First-principles data

formula	space group	functional	volume [Å³/atom]	experimental value
BaSnF6	#225	PET-MAD-S 1.6 (machine-learned potential)	24.0	-
LiBa3SrBi3O12	R-3m	MACE-MPA-0+D3(BJ) (machine-learned potential)	15.4	-
Ni3AgSn2Sb	Cm	DFT (PBEsol)	16.9	-
Be2C	Fm-3m	DFT (PBEsol)	6.7	volume 6.77 Å³/atom (diffraction)